| Compound | Symmetry | Case | lab value | Method | Result |
|---|---|---|---|---|---|
| Cs2Ca2AsSb | P4mm, no. 99 | - | - | vdW-DF | calculated minimum direct energy gap 1.542 eV |
| H2Ba2SOI2 | Cm | - | - | rev-vdW-DF2 | calculated minimum direct energy gap 3.443 eV |
| ScGaAu2O6 | P2/m, no. 10 | - | - | GW (G0W0 from HSE06) | calculated minimum direct energy gap 3.424 eV |
| cubic Rb2TeBr6 | - | lattice parameters set to Cs2TeBr6 values | - | HSE06@PBE | calculated minimum direct energy gap 2.951 eV |
| ullmannite-type IrBiTe | - | - | - | DD-PBE0+SOC | calculated minimum direct energy gap 0.870 eV |
| MgZnO2 | Pmmn, no. 59 | at 12 GPa | MgZnO2 (alloy, P63mc): band gap = 4.5 eV (film) | vdW-DF-C09 | calculated minimum direct energy gap 3.342 eV |
| ScCd3AlO6 | R3m, no. 160 | at 4 GPa | - | TASK | calculated minimum direct energy gap 1.974 eV |
| InAlPAs | Pmm2 | -2.4% biaxial strain in the (010) plane | - | HSE06 hybrid DFT | calculated minimum direct energy gap 1.783 eV |
| AlNbO4 | P2/c, no. 13 | biaxially strained by -1% in the (100) plane | - | r2SCAN meta-GGA | calculated minimum direct energy gap 3.858 eV |
| HgMg2S2Te | P3m1 | - | - | HSE06 hybrid DFT | calculated minimum direct energy gap 0.334 eV; m_h* (harmonic average over directions) 0.214 m0 |
| Sc3InO6 | R-3 | - | - | HSE06 hybrid DFT | calculated minimum direct energy gap 5.841 eV |
| ZnGeP2 | I-42d, no. 122 | lattice parameters set to ZnGeAs2 values | unstrained ZnGeP2 (chalcopyrite, I-42d): smallest direct gap = 2.37 eV (298 K) | DFT-LDA | calculated minimum direct energy gap 0.618 eV |
| Mg3CdSTe3 | R3m, no. 160 | lattice parameters set to Mg3ZnSTe3 values | - | B3LYP | calculated minimum direct energy gap 2.917 eV |
| Ba3Se2Te | P-3m1, no. 164 | - | - | DD-RSH-CAM | calculated minimum direct energy gap 3.217 eV |
| RbNaMgCl4 | I4mm, no. 107 | - | - | DD-r²SCANH | calculated minimum direct energy gap 8.359 eV |
| IO2F | Cc, no. 9 | biaxially strained by +2% in the (010) plane | - | TASK | calculated minimum direct energy gap 3.203 eV |
| B2AsSb | P-4m2, no. 115 | - | - | HSE06 hybrid DFT | calculated minimum direct energy gap 1.482 eV |
| ScGa4N5 | I-4m2, no. 119 | - | - | DFT-LDA | calculated minimum direct energy gap 2.171 eV |
| BaSr2CaTe4 | P2/m, no. 10 | (100)-plane biaxial strain: +1%, cell clamped out of plane | - | WC | calculated minimum direct energy gap 1.544 eV |
| SnSiGe2 | P-4m2, no. 115 | biaxially strained by -0.75% in the (001) plane | - | HSE06 hybrid DFT | calculated minimum direct energy gap 0.774 eV |
| GaAlN2 | Pmmn, no. 59 | strained +3% in shear between [010] and [001] | - | DD-RSH-CAM | calculated minimum direct energy gap 4.145 eV |
| BeZn4Se2Te3 | Cm, no. 8 | at 1 GPa | - | DD-r²SCANH | calculated minimum direct energy gap 2.556 eV |
| LiHfPtAl | F-43m, no. 216 | - | - | HSE06 hybrid DFT | calculated minimum direct energy gap 2.590 eV; m_h* (harmonic average over directions) 0.663 m0; modulus of rigidity (Hill average) 91.25 GPa; isotropic Young's modulus in the Voigt–Reuss–Hill (VRH) scheme 227.6 GPa; second-order elastic constant C11 229.6 GPa; second-order elastic constant C12 110.1 GPa |
| LaTaO4 | C2/c, no. 15 | - | - | vdW-DF3-opt2 | calculated minimum direct energy gap 4.275 eV |
| MgCd4SSe4 | R3m, no. 160 | - | - | HSE06 hybrid DFT | calculated minimum direct energy gap 1.775 eV; m_h* (harmonic average over directions) 0.368 m0 |
| Li2InGaTe4 | I-4, no. 82 | at 8 GPa | - | r²SCAN+SOC | calculated minimum direct energy gap 2.145 eV |
| K2S | Fm-3m | - | - | LDA (VWN) | calculated minimum direct energy gap 2.312 eV |
| SnNb2O6 | C2/c | -3% biaxial strain in the (001) plane | - | HSE06 hybrid DFT | calculated minimum direct energy gap 2.495 eV |
| InGaSeTe | P3m1 | -1% biaxial strain in the (0001) plane | - | DD-r²SCANH+SOC | calculated minimum direct energy gap 0.985 eV |
| BaSr5SSe3Te2 | Cm, no. 8 | under uniaxial strain of -2.4% in the [100] direction | - | SOGGA | calculated minimum direct energy gap 1.685 eV |
| CaMgPH | R-3m, no. 166 | (11-20)-plane biaxial strain: +2%, cell clamped out of plane | - | PBEsol+D3(BJ) | calculated minimum direct energy gap 2.198 eV |
| RbBrCl2 | R-3m, no. 166 | lattice parameters set to CsBrCl2 values | - | TASK | calculated minimum direct energy gap 3.269 eV |